Calculated properties

We ran GGA-PBEsol on cubic NbC (pressurized to 2.5 GPa) and found that its mean atomic volume is 10.9 A^3/atom. In experiments on NbC (Fm-3m) at ambient pressure, the volume is 11.16 Å³/atom (diffraction).

We ran GGA-PBEsol on CaC2-type SrC2 (uniaxial strain ε = -1% along [110]) and found that its mean atomic volume is 18.3 A^3/atom. In experiments on unstrained SrC2 (I4/mmm), the volume is 19.09 Å³/atom (diffraction).